First-principles data

At the MS-B86bl level, CaMg$_{2}$Se$_{3}$ [Immm, no. 71] shows a m$_{e}$* of 0.19 m_e.
At the DFT-PBEsol level, PNO [P-4] (remark: without LO-TO splitting) shows a highest phonon wavenumber at q = 0 (without LO–TO splitting) of 1257 cm-1.
At the HSE06+D3(BJ) level, MgVI$_{4}$ [R$\bar{3}$m, no. 166] (+1.2% axial strain in the [11$\bar{2}$0] direction) (remark: without LO-TO splitting) shows a highest phonon wavenumber at q = 0 (without LO–TO splitting) of 292 cm-1.
According to DFT-r2SCAN, Ca$_{2}$Hf$_{3}$O$_{8}$ [C2/m, no. 12] has a calculated energy gap of 4.73 eV.
According to DFT (LDA), RbVCl$_{3}$ [P6$_{3}$/mmc, no. 194] (remark: not the ground state; without LO-TO splitting) has a highest phonon wavenumber at q = 0 (without LO–TO splitting) of 359 cm-1.
According to DFT-HSE06, vacancy-ordered double perovskite Rb$_{2}$SnCl$_{6}$ has a calculated energy gap of 3.92 eV. As measured, it has an optical gap of 4.42 eV (powder, diffuse reflectance).
At the AM05 level, ScSeF [P63/mmc] shows a calculated energy gap of 1.04 eV.
According to WC, GaAlBAs$_{3}$ [P3m1, no. 156] has a formation energy of -0.06 eV atom⁻¹.
According to DFT-HSE06, Ca2VAsO7 [Cm] (-0.5% uniaxial strain along [100]) has a calculated energy gap of 5.29 eV.
According to DFT-HSE06, NiSi2 [I4/mcm] has a DOS near E$_{F}$ (about ±0.2 eV) of 0.204 states/eV per atom.
At the DFT-r2SCAN level, Hg$_{2}$Ge$_{2}$Bi$_{3}$As [C2, no. 5] shows a DOS near E$_{F}$ (about ±0.2 eV) of 0.101 states/eV per atom.
According to r²SCAN+rVV10, K$_{4}$Na$_{2}$AsP [P$\bar{6}$m2, no. 187] has a m$_{e}$* of 0.16 m_e.